{"compound": "(210) InMn3Pd4 surface", "space_group": "Pmma, No. 51", "method": "DFT-r2SCAN", "surface energy σ [J m⁻²]": 1.46}
{"compound": "(210) Bi2Sn3Te3 surface", "space_group": "Pm-3m, No. 221", "method": "r2SCAN+rVV10", "surface energy σ [J m⁻²]": 0.46}
{"compound": "Pa2InSb", "space_group": "I4/mmm", "method": "DFT-r2SCAN", "B_0 [GPa]": 88}
{"compound": "Al3O6Sb", "space_group": "P-3, No. 147", "method": "r2SCAN+rVV10", "volume [A^3/atom]": 11.2}
{"compound": "MnO5Zn4", "space_group": "R3m, No. 160", "method": "r2SCAN+U", "volume [A^3/atom]": 12.1}
{"compound": "La3Ni4", "space_group": "Cmcm, No. 63", "method": "DFT-r2SCAN", "formation energy per atom [eV per atom]": -0.27}
{"compound": "In23C40F37", "space_group": "P1", "method": "r2SCAN+rVV10", "volume [A^3/atom]": 14.5}
{"compound": "orthorhombic NiSe2", "method": "DFT-r2SCAN", "formation energy per atom [eV per atom]": -0.32, "experimental value": "NiSe2 (Pa-3): formation enthalpy -109 kJ/mol (give or take 0.044, at 298 K)"}
{"compound": "TiSi2", "space_group": "I41/amd", "system": "no spin", "method": "DFT-r2SCAN", "formation energy per atom [eV per atom]": -0.55, "experimental value": "TiSi2 (Fddd): formation enthalpy -171 kJ/mol (solute-solvent drop calorimetry)"}
{"compound": "B6MnYZr", "space_group": "Pbam, No. 55", "method": "DFT-r2SCAN", "B_0 [GPa]": 231}
{"compound": "Fe2NaO5", "space_group": "Cmcm, No. 63", "method": "DFT-r2SCAN", "formation energy per atom [eV per atom]": -1.43}
{"compound": "Pt2ScTi", "space_group": "C2, No. 5", "method": "DFT-r2SCAN", "mass density [g/cm^3]": 11.66, "formation energy with respect to competing phases [meV atom⁻¹]": 8, "cohesive energy [eV per atom]": 6.18, "total DOS at the Fermi energy [per eV per atom]": 0.43}